purple plague (AuAl2) (Fm-3m) | HSE06 (remark: doubtful: it includes the strain energy of another functional's geometry) | enthalpy of formation: -0.46 eV atom⁻¹ [lab value: formation enthalpy -30.2 kcal/mol (298 K)]
hcp copper | vdW-DF | average DOS within approximately ±0.4 eV of the Fermi level: 0.297 states/eV per atom
CrHfSeZr (Amm2), superlattice, 1/1 stacking | HSE06 | calculated energy band gap: 0.00 eV
orthorhombic indium vanadate | r²SCAN | enthalpy of formation: -2.31 eV atom⁻¹
Rb2Zn2AsP (P-6m2), 1 + 1 superlattice | rMS-RPBEl | calculated energy band gap: 0.56 eV
Cu2Ti (P6/mmm) | LAK | average DOS within approximately ±0.4 eV of the Fermi level: 0.642 states/eV per atom
MgCoPtSi2 (Amm2), 2 + 2 superlattice | r²SCAN | average DOS within approximately ±0.4 eV of the Fermi level: 0.457 states/eV per atom
PTe2Y3 (P-3m1) | LDA (remark: doubtful: it includes the strain energy of another functional's geometry) | enthalpy of formation: -1.59 eV atom⁻¹
Cr4HfTa (F-43m) | TM (remark: doubtful: it includes the strain energy of another functional's geometry) | enthalpy of formation: -0.09 eV atom⁻¹
TeTi3 (Cmcm) | GGA-PBEsol | enthalpy of formation: -0.37 eV atom⁻¹
Na2RhSbSe4 (P21/m), 2 + 2 superlattice | LAK | hole effective mass m_h* harmonically averaged over directions: 0.867 mₑ
N2NbSc (R3m) | RPA@r²SCAN | enthalpy of formation: -1.65 eV atom⁻¹
Al4PtRh2 (R-3m) | HSE06 | calculated energy band gap: 0.00 eV
VCrW6 (Pmmn), 2 + 2 superlattice | GGA-PBEsol | average DOS within approximately ±0.4 eV of the Fermi level: 0.526 states/eV per atom
PbCu2O3 (Pmmn) | r²SCAN | ρ: 7.284 g/cm³ | avg. NN distance r_NN: 1.962 Å | cell parameter a: 3.942 Å | lattice parameter b: 11.22 Å | average distance from Pb to its 6 nearest neighbors: 2.626 Å
cubic sodium niobate | HSE06 | atomic volume: 12.1 A^3/atom [lab value: volume 12.24 Å³/atom (diffraction)]